Calculated properties

tetragonal TiMnPd6 [P4/mmm, no. 123], at a pressure of 10 GPa
functional: OFR2
volume: 13.8 Å³/atom

Ti2FeN [R-3m]
functional: N12
volume: 11.2 Å³/atom

Cu2CdGeSe2Te2 [P1], P1 order with 67% unlike pairs
functional: DFT (PBEsol)
volume: 25.3 Å³/atom

orthorhombic C6H11AuCl2S3 [P2_12_12_1, no. 19]
functional: r2SCAN+D3(BJ)-ATM
volume: 12.2 Å³/atom
measured: volume 12.50 Å³/atom (173 K, diffraction)

trigonal HfSc3Zn8 [P3m1, no. 156]
functional: MACE-MPA-0 (machine-learned potential)
volume: 16.7 Å³/atom

DyFe3B2 [P6/mmm]
functional: DFT (PBEsol)
volume: 10.6 Å³/atom

orthorhombic TiAl2 [Cmmm, no. 65], at a pressure of 6 GPa
functional: CHGNet 0.3.0 (machine-learned potential)
volume: 15.2 Å³/atom
measured: TiAl2 (Cmmm) at ambient pressure: volume 16.09 Å³/atom (diffraction)

hexagonal CsKBa2Sb2 [P-6m2, no. 187]
functional: DFT (PBEsol)
volume: 38.8 Å³/atom